First-principles data

| Crystal | Symmetry | Case | Theory | Remark | Result | observed |
|---|---|---|---|---|---|---|
| Mg2GaSbO6 | R3, rhombohedral | - | DFT-HSE06 | - | theoretical minimum direct energy gap 4.61 eV; theoretical energy gap including spin-orbit interaction 4.46 eV | - |
| SrAl2Si2O8 | P-3c1, trigonal | - | DFT-r2SCAN | - | modulus of elasticity in shear 44 GPa; elastic modulus (E) 114 GPa | - |
| Pb2BrCl3 | C2/m, monoclinic | - | r2SCAN+rVV10 | - | modulus of elasticity in shear 5 GPa; elastic modulus (E) 14 GPa | - |
| LiCdAsO4 (201) | Pnma, orthorhombic | - | r2SCAN+rVV10 | about 0.5 eV less on a face of like energy | ionisation energy I at the semilocal level 7.02 eV; semilocal electron affinity χ = E_vac − E_C 3.94 eV | - |
| PbCuF4 | I4/mcm, tetragonal | - | DFT-PBEsol | - | largest site-resolved magnetic moment 0.68 μB; saturation magnetization 0.00 T; min(E_non-FM) − E_FM -5 meV per magnetic atom | - |
| monoclinic WO3 | P2_1/c, monoclinic | Sb at the W position | r2SCAN, against HSE06's band edges | - | defect donor level below the conduction band edge 2.00 eV; acceptor level above the VBM 0.90 eV; deepest defect level measured from the nearest band edge 0.90 eV | - |
| TbRhAs (101) | Pnma, orthorhombic | - | DFT-r2SCAN | - | E_surf 1.07 J/m² | - |
| Sc5Pd2Ga5 (114) | Immm, orthorhombic | - | DFT-r2SCAN | - | work function Φ 3.99 eV | - |
| GaAl2N3 | Cmc2_1, orthorhombic | - | derived from HSE06, and from the study of doping limits (r2SCAN, against HSE06's band edges) | - | doping-limit window width 4.59 eV | - |
| Li4Pd3Ga | Im-3m, cubic | - | DFT-r2SCAN | - | mass density 6.63 g/cm3; decomposition energy ΔE_d (compound minus competing phases) 90 meV atom⁻¹; cohesive energy E_c 3.09 eV/atom; DOS at E_F 0.28 per eV per atom | - |
| Pd5GeBi | P4/mmm, tetragonal | - | DFT-r2SCAN | - | enthalpy of formation -0.37 eV/atom | - |
| calcite-type InBO3 | - | - | G0W0 with the Bethe-Salpeter equation (from r2SCAN) | estimated for the indirect exciton, with the direct one at 5.60 eV | theoretical G0W0+BSE optical gap 5.12 eV | band gap = 5.4 eV (powder) |